| crystal | symmetry | case | experimental value | functional | remark | result |
|---|---|---|---|---|---|---|
| MoSnSSe3 | P3m1, no. 156 | - | - | PBE+D3(BJ) | - | mean atomic volume 21.4 A^3/atom |
| Al3PAs2 | P3m1 | +1% biaxial strain in the (0001) plane | - | DFT (PBEsol) | without LO-TO splitting | highest phonon wavenumber at q = 0 (without LO–TO splitting) 422 cm^-1 |
| MnBSbO5 | P3121 | - | - | PBE+U | - | lattice parameter a 6.786 Å; lattice parameter c 7.277 Å |
| GaNaTe2 | I4/mcm, no. 140 | - | - | HSE06@PBE | - | computed energy gap 0.65 eV |
| Zr2NSe | R-3m, no. 166 | - | - | r2SCAN meta-GGA | - | average DOS within approximately ±0.2 eV of the Fermi level 0.395 states/eV per atom; avg. Fermi velocity vF 5.207 10⁵ m/s |
| tetragonal TiPbO3 | P4mm, no. 99 | - | volume 12.67 Å³/atom (158 K, diffraction) | PET-OMat-S (machine-learned potential) | - | mean atomic volume 14.0 A^3/atom |
| Sn4Ge7Si | P3m1 | -0.8% biaxial strain in the (0001) plane | - | PET-OMAD-S (machine-learned potential) | - | mean atomic volume 26.0 A^3/atom |
| CaTe3 | P4/mmm, no. 123 | - | - | r2SCAN meta-GGA | - | avg. Fermi velocity vF 16.18 10⁵ m/s |
| Sn2Ge3SSe4 | Cm, no. 8 | -0.5% biaxial strain in the (001) plane | - | DFT (PBEsol) | - | computed energy gap 0.00 eV |
| Al5PAs3Sb | Imm2, no. 44 | -1.2% biaxial strain in the (001) plane | - | PET-OMat-S (machine-learned potential) | - | elastic strain energy 2.220 meV per atom; average in-plane stress (σxx + σyy)/2 (tensile > 0) -1.243 GPa |
| MoHf5C4 | P-3m1, no. 164 | at 4 GPa | - | DFT (PBEsol) | - | lattice parameter a 3.201 Å; lattice parameter c 15.81 Å; volumetric mass density 12.27 g/cc; mean nearest-neighbor separation 2.191 Å; minimum distance from C to its nearest neighbors 2.166 Å; longest C–X distance (X = first-shell neighbor) 2.303 Å |
| Ta3HfO8 | C2/m, no. 12 | - | - | WC | - | average DOS within approximately ±0.4 eV of the Fermi level 0.429 states/eV per atom |
| ReSSe | P-6m2, no. 187 | on the lattice of WSSe | - | DFT (PBE) | - | average DOS within approximately ±0.2 eV of the Fermi level 0.879 states/eV per atom; spin polarization near the Fermi level 3.99 %; highest spin moment of any atom 0.110 μB |
| Ba3Si6N4O9 | P3 | +3% biaxial strain in the (0001) plane, other dimensions held | - | DFT (PBEsol) | - | computed minimum direct energy gap 4.299 eV |
| diopside (CaMgSi2O6) | C2/c | - | - | PBE0@PBE | - | computed minimum direct energy gap 8.024 eV |
| TaTiGaO6 | P4_2nm, no. 102 | at 5 GPa | - | r2SCAN0 | - | computed energy gap 4.57 eV |